Ti2PtCuAl2 (P-6m2) by TM → volume 14.8 Å³ per atom
strontium rhenium germanide SrReGe (P4/nmm, #129) by GAM → volume 24.8 Å³ per atom
yttrium nitride Y2N (I41/amd, #141) by r2SCAN → volume 20.8 Å³ per atom
Na2LiRbSeS (Imm2, #44) by HSE06 → volume 26.8 Å³ per atom
CsCu (Pm-3m) by PBEsol → volume 35.9 Å³ per atom
B1 indium phosphide, -1.5% uniaxial strain along [111] by LDA → volume 20.0 Å³ per atom; vs experiment: unstrained InP (F-43m): volume = 25.41 Å³/atom (diffraction)
SrAg2Ga (R-3m), +1.6% uniaxial strain along [1-100] by r2SCAN → volume 24.6 Å³ per atom
V-Co compound V5Co (P2/m, #10) by MACE-MPA-0 (machine-learned potential) → volume 12.9 Å³ per atom
chalcopyrite zinc tin arsenide, +1% biaxial strain in the (001) plane by optPBE-vdW → volume 27.0 Å³ per atom; vs experiment: unstrained ZnSnAs2 (I-42d): volume = 25.04 Å³/atom (diffraction)
SnPbSSe (R3m, #160) by r2SCAN → volume 27.0 Å³ per atom
Al3PSb2 (P3m1, #156) by LDA → volume 25.4 Å³ per atom
cubic antiperovskite Li3SH by SCAN+rVV10 → volume 10.7 Å³ per atom
titanium molybdenum aluminum nitride Ti2MoAlN2 (Imm2, #44) by MS0 → volume 12.0 Å³ per atom
NiB (Cmcm), -4.5% uniaxial strain along [010] by r2SCAN → volume 7.8 Å³ per atom; vs experiment: unstrained NiB (Cmcm): volume = 8.02 Å³/atom (diffraction)
antifluorite lithium telluride, -0.5% biaxial strain in the (001) plane by r2SCAN+D3(BJ) → volume 22.1 Å³ per atom; vs experiment: unstrained Li2Te (Fm-3m): volume = 22.93 Å³/atom (diffraction)
InAsO4 (I41/a) by r2SCAN → volume 10.9 Å³ per atom
cubic FeBaO3 (Pm-3m, #221), at 3 GPa by r2SCAN → volume 12.0 Å³ per atom; vs experiment: FeBaO3 (R3m) at ambient pressure: volume = 13.08 Å³/atom (293 K, diffraction)
Ag3Sn (Pmm2) by r2SCAN → volume 19.1 Å³ per atom; vs experiment: Ag3Sn (Pmmn): volume = 18.49 Å³/atom (diffraction)
NbTa2AsP2 (Amm2, #38), -3% uniaxial strain along [001] by LDA → volume 15.5 Å³ per atom
Hf2Al (I4/mcm) by PBEsol → volume 19.8 Å³ per atom
BaNaAuF6 (C2) by HSE06 → volume 17.9 Å³ per atom
potassium silver antimonide K3Ag3Sb2 (R-3m, #166) by rev-vdW-DF2 → volume 31.1 Å³ per atom
Ag-Al compound Ag4Al3 (Immm, #71), +2% biaxial strain in the (001) plane by PET-MAD-S 1.6 (machine-learned potential) → volume 16.8 Å³ per atom
Mg3CdSe3Te (R3m, #160) by SevenNet-l3i5 (machine-learned potential) → volume 29.4 Å³ per atom
Al5InAs3P3 (P3m1, #156), -2% biaxial strain in the (0001) plane by r2SCAN+D3(BJ) → volume 21.6 Å³ per atom
beryllium zinc cadmium sulfide BeZnCd2S4 (P-42m, #111) by r2SCAN → volume 20.8 Å³ per atom
Ba2Mn2Ni2Sb3As (C2) by HSE06 (remark: doubtful) → volume 25.4 Å³ per atom
WC-type zirconium monosulfide by GFN1-xTB (tight binding) → volume 19.9 Å³ per atom; vs experiment: ZrS (P4/nmm): volume = 19.88 Å³/atom (diffraction)
cesium gold chloride Cs2AuCl (R-3m, #166) by r2SCAN → volume 45.5 Å³ per atom
Cd6SeTe5 (Pmm2, #25) by HSE06 → volume 34.2 Å³ per atom
ScYGe2O7 (C2, #5), -2.4% biaxial strain in the (001) plane by MACE-MPA-0 (machine-learned potential) → volume 13.2 Å³ per atom
SbGa3P3As (R3m, #160) by LDA → volume 22.4 Å³ per atom